Simulation summary

ZrF$_{3}$ (zirconium fluoride) in P4/n / DFT (r2SCAN) / average volume per atom: 12.3 Å3/atom
CaBeB in Pmma / r2SCAN+rVV10 / average volume per atom: 14.7 Å3/atom
CaPbO$_{3}$ (calcium lead oxide) in Pnma / DFT (r2SCAN) / average volume per atom: 13.7 Å3/atom
LiSnI3 in R-3 / optB86b-vdW / average volume per atom: 35.8 Å3/atom
Li3Ir2Pd in P-6m2 / DFT (r2SCAN) / average volume per atom: 13.3 Å3/atom
Na2CdZnP2 in P21/m / hybrid DFT (HSE06) / average volume per atom: 19.4 Å3/atom
SrBi$_{2}$O$_{6}$ (strontium bismuth oxide) in P-31m / rev-vdW-DF2 / average volume per atom: 16.2 Å3/atom; vs observed: volume = 15.77 Å³/atom (diffraction)
LuYTe3 in R-3 / r2SCAN+rVV10 / average volume per atom: 34.3 Å3/atom
Bi$_{2}$CdSnO$_{6}$ (bismuth cadmium tin oxide) in R3 / DFT (r2SCAN) / average volume per atom: 14.6 Å3/atom
intermetallic Li$_{9}$Hg in R-3m / DFT (r2SCAN) / average volume per atom: 19.1 Å3/atom
Sr$_{2}$Sb$_{2}$O$_{2}$Se$_{3}$ in C2/m / DFT (r2SCAN) / average volume per atom: 24.0 Å3/atom; vs observed: Sr2Sb2O2Se3 (P21/c): volume = 24.05 Å³/atom (295 K, diffraction)
orthorhombic perovskite CaHfS$_{3}$ / r2SCAN+rVV10 / average volume per atom: 21.3 Å3/atom